Simulation summary

Ga3AlNAs3 [Pm, No. 6], -0.5% equibiaxial strain in (001) / MACE-MPA-0+D3(BJ) (machine-learned potential) / lowest ω_opt(Γ) (< 0 if imaginary) 64.23 cm-1
CsRb2KH4 [P4/mmm], -3% biaxial strain in the (001) plane / PET-OMat-S (machine-learned potential) / average volume per atom 26.9 Å^3/atom
SrCa2Cu [P4mm, No. 99], in the SrCa2Au lattice / DFT-PBEsol / ρλ perpendicular to the c-axis 19.72 10⁻¹⁶ Ω m² / ρλ product along [001] 18.92 10⁻¹⁶ Ω m²
CsRbAg2Se2 [P4mm, No. 99] / DD-RSH-CAM / computed smallest direct gap 2.110 eV
Nb5Ni [Cmmm, No. 65], pressure: 20 GPa / DFT-HSE06 (remark: without LO-TO splitting) / highest Γ-point phonon frequency 293 cm-1
Sc2InGa2N5 [C2/m, No. 12], in the Sc2InAl2N5 lattice / DFT-HSE06 / computed band gap E_g 3.15 eV
KBSiS4 [I-4, No. 82] / DFT-PBEsol / average volume per atom 22.0 Å^3/atom
NaRbTa2S4 [P-3m1] / DD-RSH-CAM / computed smallest direct gap 1.685 eV
LuBiO3 [R-3, No. 148] / DFT-r2SCAN (remark: without LO-TO splitting) / highest Γ-point phonon frequency 572 cm-1
Al2B [P-3m1, No. 164] / r2SCAN+SOC / average volume per atom 12.6 Å^3/atom
LaWN3 [Pmc2_1, No. 26], in the YWN3 lattice / DFT-PBEsol / computed smallest direct gap 1.620 eV [experimental value: unstrained LaWN3 (R3c): smallest direct gap 2.2 eV (powder)]
Ag4RhNi [I422, No. 97] / DFT-PBEsol / lowest ω_opt(Γ) (< 0 if imaginary) 65.05 cm-1
Mn3Pb [Fm-3m, No. 225] / DFT-PBEsol (remark: not the ground state; without LO-TO splitting) / highest Γ-point phonon frequency 233 cm-1
BeGaAlSe4 [I-4, No. 82], +1.6% equibiaxial strain in (001) / DFT-PBEsol (remark: without LO-TO splitting) / highest Γ-point phonon frequency 492 cm-1
BeAg2GeTe3Se [P1, No. 1] / DFT-PBEsol (remark: without LO-TO splitting) / highest Γ-point phonon frequency 474 cm-1
PdCuSc2 [Fm-3m] / vdW-DF2 / E_f -0.63 eV per atom
Y3Zn2CdIn6 [C2/m], -1% uniaxial strain along [010] / SOGGA11 / average volume per atom 24.3 Å^3/atom
Cd4HgSeTe4 [R3m] / DFT-r2SCAN / computed smallest direct gap 0.394 eV
InGa3P2Sb2 [R3m, No. 160], under +1.5% shear between [11-20] and [1-100] / rev-vdW-DF2 / computed band gap E_g 0.00 eV
CsLaS2 [R3m, No. 160] / vdW-DF-C09 / E_f -2.16 eV per atom
CdSn2I6 [C2/m] / rVV10 / average volume per atom 39.9 Å^3/atom
Y2NS [P6_3/mmc, No. 194] / PET-OMat-S (machine-learned potential) / lowest ω_opt(Γ) (< 0 if imaginary) 83.93 cm-1
LiCa2PSe [P4/mmm, No. 123], -3% equibiaxial strain in (001) / PET-OMat-S (machine-learned potential) / average volume per atom 25.0 Å^3/atom
SrHgAsH [P3m1, No. 156] / WC / electron band mass 0.51 m₀